DFT results

cubic Co<sub>2</sub>HfMn (Fm-3m); r2SCAN; energy of formation -0.35 eV/atom
cubic Ag<sub>6</sub>Ge<sub>4</sub>P<sub>12</sub>SSi<sub>6</sub> (I-43m), temperature: 900, bands: hse06, carriers: holes, doping: 19; r2SCAN's bands fitted to HSE06's (with spin-orbit coupling); band gap of the bands used, in HSE06 with spin-orbit coupling 1.44 eV
tetragonal HfO<sub>6</sub>Sn<sub>2</sub> (P4<sub>2</sub>/mnm); r2SCAN; volume 12.3 Å³/atom
rhombohedral Co<sub>4</sub>LaSb<sub>9</sub>Sn<sub>3</sub> (R3), temperature: 600, bands: hse06, carriers: electrons, doping: 19; AMSET without the carriers' screening of phonons (r2SCAN's bands fitted to HSE06's, with spin-orbit coupling); Seebeck coefficient with 10¹⁹ electrons per cm³ at 600 K by AMSET -452 μV/K; peak power factor with electrons at 600 K by AMSET 59.8 μW/(cm K²); peak power factor with electrons at 600 K by AMSET along the best axis 64.6 μW/(cm K²); ratio of the best axis's peak power factor with electrons at 600 K by AMSET to the worst axis's at that doping 1.1; peak figure of merit with electrons at 600 K for an assumed lattice 2.02
L12 Al<sub>3</sub>Zr (Pm-3m); r2SCAN; density 4.19 g/cm³; energy above competing phases 24 meV/atom; cohesive energy 4.62 eV/atom; states at Fermi level 0.42 per eV per atom; vs experiment: Al3Zr (tetragonal, I4/mmm): density = 4.1 g/cm³
rhombohedral LuOPZn (R-3m); r2SCAN+rVV10; theoretical least direct gap 1.33 eV
hexagonal N<sub>4</sub>Si<sub>3</sub> (P6<sub>3</sub>/m); r2SCAN; energy of formation -1.22 eV/atom; vs experiment: N4Si3 (phase not stated): formation enthalpy = -787.8 kJ/mol (298.15 K)
Sn17Te7S24Cl20 (P1); r2SCAN+rVV10; density 3.77 g/cm³; energy above competing phases 27 meV/atom; cohesive energy 3.28 eV/atom
cubic F<sub>6</sub>FeKLiRb (F-43m); r2SCAN; density 3.78 g/cm³; energy above competing phases 4 meV/atom; cohesive energy 4.28 eV/atom
trigonal Bi<sub>8</sub>Sm (P-3m1); r2SCAN+rVV10 (remark: 4f moments left out); net moment 0.00 μB/atom
LiTiIrSi (F-43m), temperature: 900, bands: hse06, carriers: holes, doping: 19; strained cells' stresses (r2SCAN); longitudinal modulus, as AMSET was given it 319 GPa
ZnGa2SnN4 (I-42m), (110) surface; r2SCAN; surface energy 1.84 J/m2
monoclinic B<sub>3</sub>BeLaO<sub>7</sub> (Pc); HSE06; theoretical least direct gap 7.52 eV
tetragonal AgCa<sub>6</sub>In<sub>2</sub> (P4<sub>2</sub>/mnm); r2SCAN; energy of formation -0.39 eV/atom
hexagonal AlB<sub>4</sub>Ho (P6/mmm); r2SCAN; volume 10.0 Å³/atom
Bi2Ti2O7 (I-42d), gap: HSE06, wavelength: 589, thickness: 500; r2SCAN with spin-orbit coupling, by independent particles and with the shift to HSE06's gap, at long wavelengths; long-wave refractive index by independent particles with spin-orbit coupling 2.53; long-wave birefringence by independent particles with spin-orbit coupling 0.036
YScSe2 (R3m); r2SCAN; energy of formation -1.91 eV/atom
monoclinic FeS<sub>4</sub>Tl<sub>3</sub> (C2); r2SCAN; theoretical band gap 1.06 eV
tetragonal Re<sub>3</sub>Ti<sub>4</sub> (I4/mmm), start: r²SCAN; G₀W₀@r2SCAN; lifetime of electrons at 2 eV by G0W0 9.8 fs; inelastic mean free path of electrons at 2 eV by G0W0 3.6 nm; lifetime of holes at 2 eV by G0W0 3.8 fs; inelastic mean free path of holes at 2 eV by G0W0 1.0 nm; inelastic mean free path of electrons at 5 eV by G0W0 0.7 nm
rhombohedral B<sub>2</sub>CaO<sub>6</sub>Zr (R-3); HSE06; theoretical band gap 6.29 eV
LiVO3 (Cc); r2SCAN; hydrostatic piezoelectric coefficient 4.5 pC/N; largest piezoelectric shear coefficient 34.5 pC/N; largest coupling of a shear thickness vibration 12.6 %; sensing figure of a clamped film 9.3 GV/m
As2Br2Cd3Hg (Pmma, #51); r2SCAN+rVV10; mean mass of the heavier carrier 0.50 mₑ
rhombohedral BBeGaO<sub>4</sub> (R-3); r2SCAN; net moment 0.00 μB/atom
cubic AgBiSe<sub>2</sub> (Fd-3m); r2SCAN+rVV10; volume 24.4 Å³/atom; vs experiment: AgBiSe2 (R-3m): volume = 24.77 Å³/atom (diffraction)